[GGA-PBEsol] tantalum monoxide (R3̄m, rhombohedral), under 8 GPa pressure: volume = 10.6 Å3/atom; vs experiment: TaO (Fm-3m) at ambient pressure: volume 10.81 Å³/atom (diffraction)
[TPSS] ordered Sn₀.₁₂₅Si₀.₈₇₅ (P4̄m2, tetragonal), (001) in-plane biaxial strain of +0.5%: volume = 22.0 Å3/atom
[r²SCAN+D3(BJ)] BiBr₆Rh (C2, monoclinic): volume = 31.1 Å3/atom
[r²SCAN] CoNiZnSi (F-43m) (remark: doubtful): volume = 11.1 Å3/atom
[GGA-PBEsol] SrCaCl2Br2 (P-1): volume = 29.5 Å3/atom
[HSE06+D3(BJ)] TiPt3S6Se2 (P3m1): volume = 18.2 Å3/atom
[HSE] Pb2AlNbO6 (Fm-3m): volume = 12.0 Å3/atom
[HISS] Ag₃Te₄V (P4̄3m, cubic): volume = 34.5 Å3/atom
[rVV10] SeTe₅W₃ (Cm, monoclinic): volume = 25.9 Å3/atom
[PET-MAD-S 1.6 (machine-learned potential)] vacancy-ordered double perovskite rubidium hexachloroplatinate(IV): volume = 27.8 Å3/atom; vs experiment: volume 26.82 Å³/atom (diffraction)
[PET-OMAD-S (machine-learned potential)] tungsten mononitride (Pnma, orthorhombic): volume = 10.0 Å3/atom; vs experiment: WN (P-6m2): volume 10.23 Å³/atom (diffraction)
[PET-OMAD-S (machine-learned potential)] Al₂IrPt₂ (P3̄m1, trigonal), under 20 GPa pressure: volume = 13.8 Å3/atom
[PET-MAD-S 1.6 (machine-learned potential)] AsIn₆P₂Sb₃ (C2/m, monoclinic): volume = 24.7 Å3/atom
[revTPSS] 1T-palladium diselenide (P3̄m1, trigonal): volume = 19.8 Å3/atom; vs experiment: PdSe2 (Pbca): volume 21.20 Å³/atom (diffraction)
[PET-MAD-S 1.6 (machine-learned potential)] AgI₆K₂La (P3̄m1, trigonal): volume = 43.8 Å3/atom
[PET-OMAD-S+D3(BJ) (machine-learned potential)] Al2B3N5 (Imm2), +2% biaxial strain in the (001) plane: volume = 7.6 Å3/atom
[HSE] TiIrRhIn (I-4m2), -0.5% biaxial strain in the (001) plane: volume = 15.4 Å3/atom
[r²SCAN] AgCaLaMg (F4̄3m, cubic): volume = 28.6 Å3/atom
[PBE0] calcium titanium oxide (R3̄, rhombohedral): volume = 12.0 Å3/atom; vs experiment: CaTiO3 (Pnma): volume 11.18 Å³/atom (diffraction)
[PET-OMAD-S (machine-learned potential)] Pd3B (P6322): volume = 13.0 Å3/atom; vs experiment: Pd3B (Pnma): volume 12.49 Å³/atom (diffraction)
[optB88-vdW] ruthenium monoboride (P6̄m2, hexagonal), (101̄0) in-plane biaxial strain of +2%: volume = 10.6 Å3/atom
[HSE] AgCuLa₂Mg₂P₄ (Cm, monoclinic): volume = 21.4 Å3/atom
[GGA-PBEsol] Ag₂BeGeSeTe₃ (P1, triclinic): volume = 26.4 Å3/atom
[PET-MAD-S 1.6 (machine-learned potential)] CTiV (P3m1, trigonal), (1,1) superlattice: volume = 11.9 Å3/atom